* AgBiS2 (space group R-3m), (11-20) surface, 6.2 Å film: PBEsol ionization potential 5.2 eV
* delafossite CuInO2(11-20) surface, 5.0 Å slab: r2SCAN ionization potential 4.6 eV
* Mo2S3Se (space group P2_1/m, monoclinic), 2D form, N = 3 layers: optB88-vdW (remark: doubtful) ionization potential 5.3 eV
* NaInS2(11-20) surface (space group R-3m, rhombohedral), 5.7 Å slab: PBEsol ionization potential 4.9 eV
* KCaCO3F (space group P-6m2), (11-20) surface, 10.3 Å film: PBE ionization potential 5.7 eV
* SnGeSe2(110) surface (space group Cmc2_1, orthorhombic), 4.2 Å slab: r2SCAN ionization potential 5.6 eV
* Mg3Br5Cl, sheet: PBEsol ionization potential 7.3 eV
* Zn6SeTe5(100) surface (space group C2, monoclinic), 12.7 Å slab: r2SCAN ionization potential 5.5 eV
* PbSb2O6-type CaSb2O6(11-20) surface (space group P-31m, trigonal), 10.5 Å slab: HSE06@PBE ionization potential 8.6 eV
* CaAlAs(11-20) surface (space group P3m1, trigonal), 4.0 Å slab: r2SCAN ionization potential 3.8 eV
* InSb, (110) surface slab, ~9 Å thick, outermost Sb replaced by Bi: PBE ionization potential 4.2 eV
* ThTe2I2 (space group C2/m, monoclinic), 2D form, N = 3 layers: r2SCAN+rVV10 ionization potential 5.6 eV
* SiC (space group P-6m2, hexagonal), 2D form, 1L nanosheet: r2SCAN ionization potential 5.2 eV; vs measured: SiC (cubic, F-43m): ionisation energy 7 eV (photoemission threshold)
* Bi2PCl2I (space group Pmn2_1, orthorhombic), 2D form, N = 2 layers: PBE+D3(BJ) ionization potential 5.1 eV
* In2GaS3, 2D form: PBE+D3 (remark: doubtful) ionization potential 6.1 eV
* Ge2Si3(100) surface (space group C2/m, monoclinic), hydrogen-terminated film, 9.8 Å thick: PBE0@PBE ionization potential 5.0 eV
* Sc5N4P (space group I4/m), (001) surface, 4.8 Å film: PBE ionization potential 4.2 eV
* PbMgSSe (space group R3m), (11-20) surface, 6.0 Å film: HSE06@PBE ionization potential 4.9 eV
* Bi2Sb4Te9 (space group C2/m), sheet, 1 layer: PBEsol+D3 ionization potential 4.9 eV
* SrCaPBr, (110) surface slab, ~9 Å thick, indexed on the ordered crystal's axes: r2SCAN ionization potential 3.4 eV
* In4GaAs5 (space group Imm2), (100) surface, 6.5 Å film: PBEsol ionization potential 4.9 eV
* WS2 (space group P6_3/mmc, hexagonal), 2D form, N = 2 layers: rev-vdW-DF2 ionization potential 5.4 eV; vs measured: WS2 (R3m): ionisation energy 5.74 eV (film, 1 layer)
* rutile SnO2 (space group P42/mnm), (110) surface, 6.8 Å film: LDA ionization potential 8.0 eV; vs measured: SnO2 (P42/mnm): ionisation energy 8.6 eV
* SnS2(001) surface (space group Fd-3m, cubic), 10.5 Å slab: PBE ionization potential 6.0 eV; vs measured: SnS2 (2H polytype, hexagonal layered, P-3m1): ionisation energy 6.44 eV (single crystal, (001) face, 300 K, XPS valence band and secondary electron cut-off)
* GeSiO4(110) surface (space group C222_1, orthorhombic), 5.1 Å slab: PBE ionization potential 8.4 eV
* Ruddlesden–Popper KLaTiO4(100) surface, 3.8 Å slab: r2SCAN ionization potential 5.5 eV
* BSbO4(100) surface (space group I-4, tetragonal), 9.6 Å slab: HSE06@PBE ionization potential 7.9 eV
* CdS(11-20) surface (space group P6_3/mmc, hexagonal), 15.3 Å slab: HSEsol ionization potential 6.7 eV; vs measured: CdS (P63mc): ionisation energy 7.21 eV
* GeBi2Te4 (space group R3m, rhombohedral), 2D form, 1L nanosheet: rev-vdW-DF2 (remark: doubtful) ionization potential 4.8 eV
* InGaAsSb(11-20) surface (space group P3m1, trigonal), 6.4 Å slab: PBEsol ionization potential 4.9 eV
* SiGe (space group Pnma), (001) surface, 3.4 Å film, hydrogen-capped: HSEsol ionization potential 5.3 eV
* Cs2O, (11-20) film, about 8 Å thick: r2SCAN ionization potential 1.9 eV